Simulation summary

LDA predicts that B20 NiSi (+1.5% shear strain between [001] and [110]) has an average DOS within approximately ±0.2 eV of the Fermi level of 0.336 states/eV per atom.

PBEsol+U gives Pu2O3 [P-3m1] a total magnetic moment per atom of 2.00 μB per atom.

vdW-DF-C09 gives MoSnPtTe6 [P3m1, #156] an average DOS within approximately ±0.2 eV of the Fermi level of 0.602 states/eV per atom.

optB86b-vdW predicts that Al5Mn2Mo [I4/mmm, #139] has a total magnetic moment per atom of 0.49 μB per atom.

WC predicts that BaSe [P6_3/mmc, #194] has a calculated min. direct gap of 2.374 eV. When BaSe (NaCl type, Fm-3m) is measured, the smallest direct gap is 3.66 eV (single crystal, 2 K, direct gap at X point).

r²SCAN gives TlRhFeZr [F-43m, #216] a ΔEf of -0.08 eV atom⁻¹.

GGA-PBEsol predicts that Ba2SrTa2O8 [R-3m] (on the lattice of Ba2SrV2O8) has an electron effective mass of 0.43 m_e.

PET-OMAD-S+D3(BJ) (machine-learned potential) predicts that CS2 [P4_2/mnm, #136] (remark: doubtful: it relaxed to a cell whose proportions differ from the given one's by over 8%) has a V/N of 23.9 Å³/atom.

GGA-PBEsol predicts that MnRb2Br4 [Fmmm, #69] (+1% uniaxial strain along [001]) has a V/N of 33.2 Å³/atom.

GGA-PBEsol gives GaZnFe4N2 [P-6m2, #187] (remark: doubtful: it relaxed to a cell whose proportions differ from the given one's by over 8%) a V/N of 10.3 Å³/atom.

HSE06+D3(BJ) predicts that SnV2TiS8 [P2/m, #10] has a ΔEf of -1.04 eV atom⁻¹.

PET-OMat-S (machine-learned potential) predicts that Sr2Nb2O7 [Cmc21] (-1.6% uniaxial strain along [001]) has a V/N of 14.4 Å³/atom. In experiments on unstrained Sr2Nb2O7 (Cmc21), the volume is 13.58 Å³/atom (diffraction).